Crystal, Symmetry, Case, Method, Remark, E_vac − E_VBM [eV], measured
hexagonal gadolinium(III) oxide, -, "(0001) surface, 17.3 Å film", LDA, -, 6.05, -
trigonal CdZnO2, P3m1, "(11-20) surface, 5.1 Å film", PBEsol, -, 5.85, -
zinc-blende InP, F-43m, "(110) surface, 14.5 Å film", PBEsol, -, 5.18, "ionisation energy = 5.85 eV ((110) face, photoemission)"
In3P2As, P3m1, "(11-20) surface, 4.3 Å film", LDA, -, 5.47, -
wurtzite indium(III) nitride, -, "(10-10) surface, 9.2 Å film", PBE, -, 4.99, -
germanium monosulfide (GeS), -, sheet, HSE06, -, 5.60, -
Ga2TeSe, P-3m1, "sheet, 2 layers", MS2, -, 5.21, -
orthorhombic titania (TiO2), Pnma, "(010) surface, 7.5 Å film", PBE, -, 7.85, TiO2 (phase not stated): ionisation energy = 7.3 eV
HfZrSe4, C2/m, "sheet, 1 layer", LDA, -, 5.71, -
magnesium bromide (MgBr2), -, sheet, rSCAN, -, 7.17, -
4H-tin(IV) sulfide, P6_3mc, "sheet, 2 layers", HSE06@PBE, -, 7.27, "SnS2 (P-3m1): ionisation energy = 6.44 eV (single crystal, 300 K, slight surface contamination, possible band bending, XPS)"
Pb4SSe2Te, -, sheet, PBE, doubtful, 4.53, -
ilmenite zinc metastannate, -, "(0001) surface, 9.5 Å film", PBE, -, 6.87, -
anti-PbCl2-type caesium selenide, -, "(001) surface, 16.0 Å film", r2SCAN, -, 2.88, -
orthorhombic K3AuGe4, Pmmn, "(100) surface, 6.6 Å film", r2SCAN, -, 2.87, -
tetragonal Pb2SSe, P4mm, "(110) surface, 12.3 Å film", HSE06@PBE, -, 4.84, -